Relaxed structures from a DFT study of GaP (F-43m) with Te on 3.12% of the P sites (7.7×10²⁰ cm⁻³); periodic array of neutral dopants, at the undoped r2SCAN lattice

They can include metastable forms, forms that only their symmetry keeps from distorting, and reference structures, such as a clean host or a free molecule. Many lattices were held, and may come from another functional.

A doped cell (32 Ga, 31 P and 1 Te atoms), relaxed in r2SCAN on the undoped crystal's lattice:
64
Lattice="10.904 0 0 0 10.904 0 0 0 10.904" pbc="T T T"
P 6.782 1.394 1.349
P 1.397 6.779 1.35
P 1.396 1.394 1.373
P 4.089 4.086 1.361
P 9.541 4.087 1.361
P 6.781 6.78 1.371
P 4.089 9.539 1.361
Te 9.541 9.54 1.361
Ga 0 2.737 2.724
Ga 5.435 2.741 2.731
Ga 2.744 5.432 2.73
Ga 8.178 5.437 2.723
Ga 5.438 8.175 2.724
Ga 2.74 10.901 2.724
Ga 8.019 0.157 2.883
Ga 0.158 8.017 2.882
P 4.09 1.363 4.09
P 9.553 1.394 4.12
P 1.366 4.087 4.089
P 6.813 4.087 4.089
P 4.09 6.809 4.09
P 9.53 6.779 4.12
P 1.396 9.55 4.12
P 6.782 9.526 4.12
Ga 2.726 2.723 5.449
Ga 5.436 0.004 5.468
Ga 8.173 2.742 5.467
Ga 0.006 5.432 5.467
Ga 5.451 5.447 5.452
Ga 2.745 8.17 5.468
Ga 8.178 8.175 5.464
Ga 0 10.901 5.463
P 1.366 1.363 6.812
P 6.813 1.364 6.813
P 4.088 4.085 6.811
P 9.542 4.086 6.813
P 1.366 6.81 6.813
P 6.812 6.809 6.812
P 4.089 9.54 6.812
P 9.541 9.538 6.813
Ga 2.744 0.005 8.158
Ga 0.007 2.741 8.159
Ga 5.451 2.725 8.173
Ga 2.727 5.448 8.174
Ga 8.172 5.432 8.157
Ga 0.001 8.175 8.163
Ga 5.434 8.169 8.157
Ga 8.179 10.901 8.163
P 4.09 1.364 9.536
P 9.529 1.395 9.506
P 1.366 4.087 9.537
P 6.812 4.087 9.535
P 4.089 6.809 9.535
P 9.553 6.779 9.505
P 1.397 9.527 9.505
P 6.781 9.55 9.504
Ga 0.159 0.157 10.743
Ga 8.019 8.017 10.741
Ga 2.744 2.741 10.897
Ga 8.178 2.738 10.902
Ga 0 5.437 10.902
Ga 5.434 5.432 10.896
Ga 2.74 8.176 10.902
Ga 5.439 10.902 10.902
